How well do first-principles methods describe gasparite-(Ce) (CeAsO4)?

Volume. Experiment gives 13.64 Å³/atom (293 K, diffraction). Calculations give 13.64 Å³/atom with r2SCAN+U.